Simulation summary

## HZO(0 1 0) surface (#7), 5.2 Å thick
DFT-r2SCAN results
ionization potential (IP): 7.61 eV

## rhombohedral tungsten disulfide, 2D form, 1 ML
r²SCAN+D3(BJ) results
ionization potential (IP): 5.89 eV
experimental value: WS2 (R3m): ionisation energy = 5.74 eV (film, 1 layer)

## HInO2(1 0 0) surface (#31), 6.6 Å thick
DFT-PBE results
ionization potential (IP): 6.69 eV

## gallium arsenide(1 1 0) surface, 16.3 Å thick
revPBE+D3 results
ionization potential (IP): 4.72 eV
experimental value: ionisation energy = 5.4 eV (single crystal, (110) face, cleaved surface, photoelectric yield spectra)

## RbKCl2(11-20) surface (#166), 11.3 Å thick
PBE+D3(BJ) results
ionization potential (IP): 5.70 eV

## ScAlCTe (R3m), (11-20) surface, 3.8 Å film
DFT-PBE results
ionization potential (IP): 5.13 eV

## In4Ga2Se3S3, sheet
DFT-PBE results
ionization potential (IP): 6.05 eV

## Na3BiO4(1 0 0) surface (#121), 13.1 Å thick
DFT-PBE results
ionization potential (IP): 5.85 eV

## 1T-hafnium diselenide, 2D form, 2-layer-thick film
r²SCAN+rVV10 results
ionization potential (IP): 5.80 eV

## rocksalt sodium bromide(1 1 0) surface, 12.5 Å thick
HSE06@PBE results
ionization potential (IP): 6.83 eV

## InGaPAs (Cm), (010) surface, 6.2 Å film
DFT-PBE results
ionization potential (IP): 5.09 eV

## Zn2SSe (R3m), (11-20) surface, 4.0 Å film
DFT-PBE results
ionization potential (IP): 5.98 eV

## LiSbO2 (#99), 2D form, 2-layer-thick film
rVV10 results
remark: doubtful
ionization potential (IP): 4.83 eV

## 2H-cadmium iodide (#164), 2D form, 2-layer-thick film
MS2 results
ionization potential (IP): 6.49 eV

## Hf2ZrTiS8, 2D form
SCAN results
ionization potential (IP): 6.62 eV

## alpha-cristobalite silica(1 0 0) surface, 10.2 Å thick
LAK results
ionization potential (IP): 7.45 eV
experimental value: SiO2 (amorphous): ionisation energy = 9.4 eV